Computed values

Within PBEsol, a (001)-oriented surface of LiAgF₄ (space group No. 14) (8.1 Å film) is found to have a conduction band minimum below the vacuum level of 7.63 eV.

A (11-20)-oriented surface of InAlS₃ (space group No. 161) (12.6 Å film) was studied in PBEsol, where its conduction band minimum below the vacuum level equals 5.09 eV.

The (11-20) surface of wurtzite InN (space group P63mc) (9.0 Å film) was studied in AM05, where its conduction band minimum below the vacuum level equals 4.92 eV. As measured, InN (P63mc) has an electron affinity of 5.8 eV.

A (11-20)-oriented surface of Mg₃STe₂ (space group No. 164) (10.0 Å film) was studied in WC, where its conduction band minimum below the vacuum level equals 4.31 eV.

A (110)-oriented surface of NaCl-type calcium selenide (8.3 Å film) was studied in PBEsol, where its conduction band minimum below the vacuum level equals 2.52 eV. In experiments on CaSe (Fm-3m), the electron affinity is 2.32 eV (temperature dependence of conductivity and thermionic emission).

Within HSEsol, the (11-20) surface of Zn2SeTe (space group P3m1) (10.3 Å film) is found to have a conduction band minimum below the vacuum level of 3.40 eV.

The (0001) surface of alpha-Al2O3 (space group R-3c) (4.3 Å film) was studied in r2SCAN+D4, where its conduction band minimum below the vacuum level equals 1.75 eV. As measured, Al2O3 (phase not stated) has an electron affinity of 1.92 eV.

Within PBEsol, a (10-10)-oriented film of GaAs (gallium(III) arsenide) (about 10 Å thick, with P for the outermost As) is found to have a conduction band minimum below the vacuum level of 4.11 eV.

Within PBE+D3, a (010)-oriented surface of BaSnS₂ (space group No. 14) (18.0 Å film) is found to have a conduction band minimum below the vacuum level of 1.85 eV.

The (110) surface of CsI (space group Fm-3m) (8.1 Å film) was studied in SCAN, where its conduction band minimum below the vacuum level equals 1.27 eV. As measured, CsI (Pm-3m) has an electron affinity of 0.1 eV.

Within MS2, a (11-20)-oriented surface of MgCdSSe (space group No. 156) (6.2 Å film) is found to have a conduction band minimum below the vacuum level of 3.44 eV.

A (110)-oriented surface of chalcopyrite zinc tin phosphide (space group No. 122) (6.0 Å film) was studied in PBEsol, where its conduction band minimum below the vacuum level equals 5.09 eV. Experiment gives ZnSnP2 (chalcopyrite, I-42d) an electron affinity of 4.25 eV.